hexagonal YPdAl [P-62m] by PBE -> energy of formation -0.9 eV per atom
La2AlGaO6 [R-3] by r²SCAN (remark: doubtful) -> hole mass (harmonic mean over directions) 1.671 m_e
Zr4Co4Bi3Sb [P-43m] by PET-OMat-S (machine-learned potential) -> transverse speed of sound in a polycrystal 2.770 km/s, elastic Debye temperature 338.0 K
TaWS₂Se₂ [P3m1], N atom occupying a S lattice site (N(S)) (next to 3 Ta), 1 in 8 by LDA (remark: doubtful: it includes the strain energy of another functional's geometry) -> substitution energy 0.5 eV
TiPtSi [Pnma] by PBE -> lattice constant a 6.368 Å, lattice constant b 3.817 Å, lattice constant c 7.396 Å, density 10.01 g/cm³, mean distance to the nearest neighbour 2.483 Å, shortest distance between two atoms 2.402 Å [experiment: a = 6.336, b = 3.802, c = 7.337 Å (powder XRD, on the paper's own axes)]
AuInSn(0001) slab [R3̄m], 7.6 Å film by PBEsol -> surface energy 0.5 J/m²
LiAlO2 [P41212], (001) surface, 6.3 Å film by WC -> ionization potential 6.4 eV
rock salt hafnium carbide, neutral native Hf interstitial (Hfᵢ), 32-atom cell by r²SCAN -> largest shift of a host atom 0.457 Å
HfWO₄ [Cmmm] by PBEsol -> elastic Debye temperature 418.0 K
TiSnO₄, (010)-oriented slab, about 10 Å thick ({110} on the underlying tetragonal axes) by revPBE -> electron affinity 5.6 eV
Al2NP [R-3m], (11-20) surface, 9.4 Å film by PET-OMat-S (machine-learned potential) -> surface energy 0.2 J/m²
Cu2CdSnO4 [C2/m], (010) surface, 6.5 Å film by PBEsol -> ionization potential 4.8 eV
Li₃Ga₂AlO₆(0 1 0) slab [C2/m], 13.0 Å film by HSE06@PBE -> ionization potential 7.1 eV
Heusler Ru2TiSn [Fm-3m], (110) surface, 4.4 Å film by PBEsol (remark: doubtful) -> density of states within about 0.2 eV of the Fermi level 0.889 states/eV per atom
Li₄NF [I4₁/a], C atom occupying a N lattice site (C(N)), 1 in 8 by PBE0@PBE -> calculated gap between filled and empty levels 2.073 eV, net spin moment of the cell 1 μB, largest spin moment on one atom 0.199 μB
ordered W₀.₅Mo₀.₅S₀.₅Se₁.₅ [Cm] by PBE+D3(BJ) -> calculated band gap 0.8 eV